DFT results

In the lab, TaGe2 (P6222) shows a volume of 15.79 Å³/atom (diffraction). When TaGe2 (tantalum digermanide) (I4/mmm) is calculated with DFT-r2SCAN, the average volume per atom is 16 Å³ per atom.
We ran DFT-r2SCAN on Tl2SbBi (I-42d) and found that its average volume per atom is 39 Å³ per atom.